With r2SCAN meta-GGA, we obtain for MnFeCo$_4$ [P3m1, no. 156] a V/N of 11.5 Å³ per atom.
Calculations on Ti$_5$C$_4$O [I4/m, no. 87] with r2SCAN meta-GGA yield a V/N of 10.1 Å³ per atom.
With r2SCAN meta-GGA, we obtain for MgIrB$_4$ [Pbam, no. 55] a V/N of 9.5 Å³ per atom.
Calculations on Ti$_4$NbTe$_4$ [I4/m, no. 87] with vdW-DF-cx yield a V/N of 21.0 Å³ per atom.
With rev-vdW-DF2, we obtain for As [Pm-3m] a V/N of 20.2 Å³ per atom. Measurements on As (R-3m) find a volume of 21.52 Å³/atom (299 K, diffraction).
With r2SCAN meta-GGA, we obtain for B1 zinc monoxide a V/N of 9.7 Å³ per atom. Experiment gives ZnO (P63mc) a volume of 11.90 Å³/atom (293 K, diffraction).
With HSEsol, we obtain for Zr$_4$TaN$_7$ [C2, no. 5] a V/N of 11.5 Å³ per atom.
Calculations on La$_4$Ti$_2$W$_7$O$_{27}$ [P321, no. 150] with r2SCAN meta-GGA yield a V/N of 13.1 Å³ per atom.